Q: What does HSE06+D3(BJ) give for VHf4SSe9 (space group P3m1, #156) (on the lattice of Hf4ZrSSe9)?
A: The computed band gap is 0.00 eV.

Task: estimate the OFR2 result for HgCu2GeS3Se (space group Cm, #8) (remark: doubtful: the gap is so narrow that the bands may be crossed or inverted).
Answer: computed band gap 0.07 eV

Q: What does MS-PBEl give for NiHfGe (space group P-62m, #189)?
A: The computed band gap is 0.00 eV.

Task: estimate the LDA result for CuPt7 (space group Fm-3m, #225) (+3% biaxial strain in the (001) plane, other dimensions held).
Answer: computed band gap 0.00 eV

Task: estimate the SOGGA11-X result for Cs2NaYbCl6 (space group Fm-3m) (+2.4% biaxial strain in the (001) plane) (remark: 4f levels left out).
Answer: computed band gap 8.20 eV
In the lab, Cs2NaYbCl6 (Fm-3m) shows an optical gap of 4.12 eV (nanostructure, UV-vis absorption).

Task: estimate the HLE16 result for epsilon-bismuth trioxide.
Answer: computed band gap 3.34 eV
Experimentally, Bi2O3 (phase not stated) has a band gap of 2.8 eV (n-type).

Task: estimate the TASK result for MgHg3S4 (space group R3m) (on the lattice of MgCd3S4).
Answer: computed band gap 0.95 eV

Q: What does LAK give for VWS2Se2 (space group P3m1, #156)?
A: The computed band gap is 0.00 eV.

Q: What does HSE06 give for In5GaP3Sb3 (space group Pmm2, #25)?
A: The computed band gap is 0.37 eV.

Q: What does HSE06 give for Co2Cu2In2BiSb (space group P1) (P1 order with 50% unlike pairs)?
A: The computed band gap is 0.00 eV.

Q: What does r2SCAN give for Bi4Cu2Mg2Ba3 (space group P-3m1, #164) (+2% biaxial strain in the (0001) plane) (remark: doubtful: the gap is so narrow that the bands may be crossed or inverted)?
A: The computed band gap is 0.06 eV.

Q: What does HSE06 give for Zn3NaAgO4 (space group Cm, #8)?
A: The computed band gap is 1.43 eV.

Q: What does DD-RSH-CAM give for Ga2AsPO6 (space group R3m, #160)?
A: The computed band gap is 4.75 eV.

Q: What does HSE12 give for NiCl3 (space group R-3c)?
A: The computed band gap is 0.00 eV.

Task: estimate the PBEsol+DMFT result for Ni5Mn3 (space group Cmmm, #65).
Answer: computed band gap 0.00 eV

Q: What does r2SCAN give for Pt5AuP (space group P4/mmm)?
A: The computed band gap is 0.00 eV.

Q: What does evGW@r²SCAN give for CaS2C2O6F6 (space group R-3, #148)?
A: The computed band gap is 11.26 eV.

Task: estimate the HSE06 result for InNaGeS4 (space group I-4, #82).
Answer: computed band gap 3.69 eV

Task: estimate the HSE06 result for Zn5Hg3S5Se3 (space group P3m1, #156) (-1% biaxial strain in the (0001) plane).
Answer: computed band gap 0.63 eV

Task: estimate the HSE06 result for As4GeS8 (space group F-43m, #216) (at 1.5 GPa).
Answer: computed band gap 1.49 eV

Task: estimate the HSE06 result for Ba5SrLa2In8 (space group I4/mmm).
Answer: computed band gap 0.00 eV

Q: What does DD-r²SCANH give for Al2GaScN4 (space group P1, #1)?
A: The computed band gap is 5.16 eV.

Q: What does HSE06 give for HfRuRhIn (space group P-43m) (-1.5% biaxial strain in the (111) plane)?
A: The computed band gap is 0.00 eV.

Q: What does HSE06 give for Ca4Sb2S (space group I-42d, #122)?
A: The computed band gap is 1.73 eV.